First-principles data

MgPd₇Sb₂As₂ (C2/m), (001) slab, 15.0 Å film / HSE06 / theoretical bandgap 0.0 eV
LaPt₂Ga (P6₃/mmc), (112̄0) slab, 10.9 Å film / HSE06 / theoretical bandgap 0.0 eV
Ga₂SeTe₂ (Cc), (010) slab, 10.5 Å film / r2SCAN / theoretical bandgap 1.0 eV [experimental value: bulk Ga2SeTe2 (defect zincblende with ordered vacancy planes, F-43m): band gap = 1.22 eV (optical transmission and reflectance)]
V₂ZnN (P6₃/mmc), (101̄0) slab, 5.0 Å film / HSE06 / theoretical bandgap 0.0 eV
MgSeO3 (Pnma) / TASK / theoretical bandgap 5.2 eV
ScNi₂Al₂ (P4/nmm) / LDA / theoretical bandgap 0.0 eV
Cu₈P (I4/mmm) / r2SCAN+D3(BJ) / theoretical bandgap 0.0 eV
La₂Ti₂O₇ (lanthanum dititanate) (C2/m) / r2SCAN / theoretical bandgap 4.6 eV [experimental value: La2Ti2O7 (P21): optical gap = 4.0 eV]
ScPtGaAl (Cmc2₁) / PBEsol / theoretical bandgap 0.0 eV
TmSeO₃Cl (Pnma) / HSE06 / theoretical bandgap 4.8 eV
BaSbO₃ (R3̄) / N12-SX / theoretical bandgap 1.7 eV [experimental value: BaSbO3 (breathing-distorted cubic perovskite, Fm-3m): smallest direct gap = 2.54 eV (powder, 300 K, diffuse reflectance spectroscopy)]
Rb2AgBiCl6 (I4/m) / HISS / theoretical bandgap 3.7 eV
ordered W₂SnTe₃.₅S₀.₅Se₂ (P1) / HSE06 / theoretical bandgap 0.0 eV
In4PAs3 (Pmn21), (010) surface, 17.1 Å film / HSE06 / theoretical bandgap 1.1 eV
Y2SbTe (P4/mmm), (110) surface, 18.3 Å film / HSE06 / theoretical bandgap 0.0 eV
HgBiAs (R3m), (112̄0) slab, 6.0 Å film / HSE06 / theoretical bandgap 0.5 eV